Computed values

compound  symmetry  system  method  calculated band gap [eV]  experiment
ReGaSi  P4/nmm  (110) surface, 6.7 Å film  vdW-DF-C09  0.00  -
Zn2TaN3  C2/m  -  DFT-HSE06  2.03  Zn2TaN3 (alloy, P63mc): band gap = 2.4 eV (film, UV-Vis absorption)
NiCuAl3  R3m  (11-20) surface plane, 8.3 Å thin film  DFT-HSE06  0.00  -
NbWC2  Imm2  -  DFT-HSE06  0.00  -
NbWO4  I41md  (110) surface plane, 4.9 Å thin film  DFT-HSE06  0.00  -
CaYS2  P63/mmc  -  r2SCAN+D3(BJ)-ATM  0.00  -
LuSeO3F  P21/m  (100) surface plane, 8.5 Å thin film  DFT-HSE06  5.75  -
RbK3Cl8  P1  -  DFT-HSE06  3.79  -
HfGe2BiO8  -  (100) thin film, ~10 Å thick, outermost O replaced by S  DFT-HSE06  0.00  -
CoNi2  -  (0001) thin film, ~12 Å thick ({111} of the parent cubic lattice), outermost Ni replaced by Fe  PBEsol+SOC  0.00  -
Ta4VMo  P4/mmm  (101) surface plane, 12.1 Å thin film  DFT-HSE06  0.00  -
La2AgSi3  P-6m2  (11-20) surface plane, 8.4 Å thin film  DFT-r2SCAN  0.00  -
LaAuO  R-3m  (11-20) surface, 4.1 Å film  SCAN+rVV10  1.65  -
LaZrNi2Ge2  P-3m1  (11-20) surface plane, 4.2 Å thin film  HISS  0.00  -
La4NiPdN4  Cmmm  -  DFT-PBEsol  0.00  -
Y3Rh2Au3  P-62m  -  DFT-HSE06  0.00  -